Computed values

## BeO (P4₂/mnm), +2% uniaxial strain along [110]
MN15 results
calculated E_g (direct): 10.59 eV
ΔE vs. the undeformed cell: 2.832 meV atom⁻¹
uniaxial tensile stress (negative in compression): 6.626 GPa
measured: unstrained BeO (wurtzite, P63mc): band gap 10.6 eV

## Sc2SbS (C2/m)
HSE06 hybrid DFT results
volume per atom: 21.1 Å³/atom

## MgCd₂SeTe₂ (Cm)
evGW0@PBEsol results
calculated E_g (direct): 1.907 eV

## In7PAs6 (R3m), +2% uniaxial strain along [11-20], other dimensions held
r2SCAN meta-GGA results
mean NN distance: 2.635 Å
minimum first-shell coordination distance d_min of In: 2.574 Å
longest center-to-vertex distance in the In coordination polyhedron: 2.662 Å

## 1T-PtS2 (P-3m1)
rVV10 results
volume per atom: 19.1 Å³/atom
measured: volume 18.26 Å³/atom (diffraction)

## tetragonal scheelite BiVO₄ (I4₁/a), +1.5% biaxial strain in the (110) plane
r2SCAN meta-GGA results
remark: without LO-TO splitting
highest phonon wavenumber at q = 0 (without LO–TO splitting): 826 cm⁻¹
measured: unstrained BiVO4 (monoclinic fergusonite-type (scheelite-derived), C2/c): highest zone-centre phonon 830 cm⁻¹ (single crystal, 300 K, Raman spectroscopy)

## MoVCu₂Ge₄ (P4mm)
DFT (PBEsol) results
volume per atom: 14.0 Å³/atom

## HfTiSe2Te2 (P3m1)
HSE06 hybrid DFT results
remark: doubtful: it includes the strain energy of another functional's geometry
heat of formation: -1.14 eV atom⁻¹

## AgLaO₂ (R3̄m)
r2SCAN meta-GGA results
lowest zone-centre optic mode frequency (negative when imaginary): 84.25 cm⁻¹
mean electronic dielectric constant ε_∞: 4.477
orientationally averaged refractive index in the long-wavelength limit: 2.116
n_e − n_o: -0.060

## LaZrCu2Ga2 (P-6m2)
PET-MAD-S 1.6 (machine-learned potential) results
Voigt–Reuss–Hill shear modulus: 40.25 GPa
Young's modulus (Voigt–Reuss–Hill average): 104.2 GPa
stiffness matrix element C11: 161.0 GPa
stiffness matrix element C12: 60.85 GPa
stiffness matrix element C13: 52.22 GPa
stiffness matrix element C33: 117.1 GPa

## TiVCSi (P3̄m1)
HSE06 hybrid DFT results
remark: doubtful: it includes the strain energy of another functional's geometry
heat of formation: -0.79 eV atom⁻¹

## CaInO₂Br (C2/m)
DFT (PBEsol) results
θ_D^el: 262.3 K

## Ga₇As₅Sb₂ (I4̄m2)
PET-OMat-S (machine-learned potential) results
bulk modulus: 55 GPa

## HfZrCrMo3 (R3m)
HSE06 hybrid DFT results
heat of formation: 0.09 eV atom⁻¹

## BeCdHgTe₃ (P3m1)
HSE06 hybrid DFT results
calculated band gap: 1.34 eV

## KLiO (P4/nmm)
DFT (PBEsol) results
remark: doubtful
directional harmonic mean hole mass ⟨1/m_h*⟩⁻¹: 1.970 m0